Calculated properties

Pb<sub>2</sub>FeCoO<sub>6</sub> in Fm-3m, #225
functional: LDA
remark: doubtful
DOS near E<sub>F</sub> (about ±0.2 eV): 0.642 states/eV per atom

Ni5Cu3In4 in P3m1
functional: LDA
remark: doubtful: it includes the strain energy of another functional's geometry
formation enthalpy: -0.01 eV atom⁻¹

Ga<sub>2</sub>TeS in R-3m, #166
functional: PBEsol
D(E<sub>F</sub>): 0.420 states/eV per atom
average Fermi velocity: 9.748 10⁵ m/s

PdF2-type MgF<sub>2</sub>
functional: r2SCAN
computed smallest direct gap: 7.731 eV
lab value: MgF2 (P42/mnm): band gap 12.2 eV

Na<sub>3</sub>BrI<sub>2</sub> in P-3m1, #164, (0001) plane strained biaxially by +1%
functional: PBE
remark: without LO-TO splitting
top zone-centre optical mode: 174 cm⁻¹

CuAlGeSe4 in I-4, -2% biaxial strain in the (100) plane
functional: vdW-DF-C09
computed band gap: 0.94 eV
lab value: unstrained CuAlGeSe4 (tetragonal): band gap 2.25 eV

SnSi2O6 in C2
functional: HSE06@PBE
computed band gap: 5.06 eV

SrZn<sub>2</sub>Ge<sub>2</sub> in I4/mmm, #139, pressure: 0.5 GPa
functional: PBEsol
DOS near E<sub>F</sub> (about ±0.2 eV): 0.232 states/eV per atom

rock-salt CuO, pressure: 4 GPa
functional: PBE
remark: without LO-TO splitting
top zone-centre optical mode: 367 cm⁻¹
lab value: CuO (monoclinic (tenorite), C2/c) at ambient pressure: highest zone-centre phonon 625 cm⁻¹ (powder, 300 K, Raman spectroscopy)

TlLuO<sub>2</sub> in R-3m, #166
functional: PBE
average electron effective mass: 0.61 m_e

Hf<sub>2</sub>SnSiO<sub>8</sub> in I-4m2, #119, (100) plane strained biaxially by -1%
functional: PBE
unit-cell parameter c: 6.353 Å
crystallographic density D<sub>x</sub>: 7.274 g/cm3
mean nearest-neighbor separation: 1.842 Å
shortest Hf–neighbor distance in the first coordination shell: 2.051 Å
distance from Hf to its farthest first-shell neighbor: 2.221 Å
strain perpendicular to the (100) plane: 0.747 %

MoP in P-6m2, #187, (0001) plane strained biaxially by +1.2%
functional: PET-MAD-S 1.6 (machine-learned potential)
V/N: 14.7 A^3/atom
lab value: unstrained MoP (P-6m2): volume 14.35 Å³/atom (diffraction)